r²SCAN run on Ag2SiSe3 (P21/c, no. 14), -2.4% uniaxial strain along [010] finished: volume = 24.2 Å³ per atom
LDA run on ZnAgCu2 (P4/mmm, no. 123), on the lattice of Pd2AgZn finished: density of electronic states g(E) within roughly 0.2 eV on either side of the Fermi level = 0.298 states/eV per atom, mean Fermi velocity ⟨vF⟩ = 10.06 10⁵ m/s
AM05 run on AuSr2 (Pnnm, no. 58) finished: density of electronic states g(E) within roughly 0.2 eV on either side of the Fermi level = 0.596 states/eV per atom
HSE run on ZnSbS (Pmn21, no. 31) finished: density of electronic states g(E) within roughly 0.2 eV on either side of the Fermi level = 0.095 states/eV per atom
rVV10 run on VHf2S2Se4 (P3m1, no. 156) finished: density of electronic states g(E) within roughly 0.2 eV on either side of the Fermi level = 0.341 states/eV per atom, spin polarization ratio near the Fermi energy = 79.50 %, maximum local spin moment = 1.256 μB
HSEsol run on AlZnTa2 (Amm2, no. 38) finished: calculated bandgap energy = 0.00 eV
HSE run on InS (Pnnm), -1.2% biaxial strain in the (100) plane (remark: doubtful: the result may owe much to the strain of another method's geometry) finished: calculated bandgap energy = 2.42 eV; vs measured: unstrained InS (Pnnm): band gap = 1.9 eV (single crystal, 300 K, optical measurements)
r²SCAN run on InSc2YN (P4/mmm, no. 123), +1.5% uniaxial strain along [110] finished: a = 4.533 Å, lattice parameter c = 4.737 Å, density = 5.250 g/cm³, average distance from each atom to its closest neighbor = 2.469 Å, d_min(N–first shell) = 2.266 Å, largest N–ligand distance in the first coordination shell = 2.368 Å
HSE run on W2Ti2GeSi (P4mm, no. 99) finished: density of electronic states g(E) within roughly 0.2 eV on either side of the Fermi level = 0.521 states/eV per atom
MACE-MPA-0 (machine-learned potential) run on SiPtO4 (Cmmm, no. 65) finished: lowest zone-center optical phonon frequency (negative if imaginary) = 93.98 cm-1
PBEsol+DMFT run on WMoPt4 (P4/mmm) finished: maximum long-time d-shell magnetic moment in the paramagnetic phase = 0.143 μB, largest instantaneous d-shell magnetic moment = 1.773 μB, quasiparticle mass enhancement 1/Z = 1.043
GGA-PBEsol run on HgLiAgSiTe4 (I-4, no. 82) finished: lowest zone-center optical phonon frequency (negative if imaginary) = 25.98 cm-1
r²SCAN run on β-cristobalite silica (I-42d, no. 122), +4.5% biaxial strain in the (110) plane, other dimensions held finished: lowest zone-center optical phonon frequency (negative if imaginary) = 97.83 cm-1
GGA-PBEsol run on ThNa2As2 (P-3m1, no. 164) finished: lowest zone-center optical phonon frequency (negative if imaginary) = 108.8 cm-1, average high-frequency dielectric constant = 10.54, n∞ (orientational average) = 3.246
WC run on SnGeSi (P-1) finished: density of electronic states g(E) within roughly 0.4 eV on either side of the Fermi level = 0.062 states/eV per atom
r²SCAN run on InPd (R-3m, no. 166) finished: calculated bandgap energy = 0.00 eV; vs measured: InPd (B2, Pm-3m): band gap = 0 eV (a metal, no gap)